At the DFT (r2SCAN) level, hexagonal Mg4RhPtSn2 [P-6m2, hexagonal] shows an atomic volume of 19.3 Å3/atom. At the r2SCAN+rVV10 level, trigonal LiTlPuCl6 [P-31c, trigonal] shows an atomic volume of 29.2 Å3/atom. At the r2SCAN+rVV10 level, monoclinic HgGa2Se2S2 [C2, monoclinic] shows an atomic volume of 23.9 Å3/atom. At the DFT (r2SCAN) level, monoclinic KAlP2O7 [P2_1/c, monoclinic] shows an atomic volume of 12.4 Å3/atom. As measured, it has a volume of 12.34 Å³/atom (diffraction).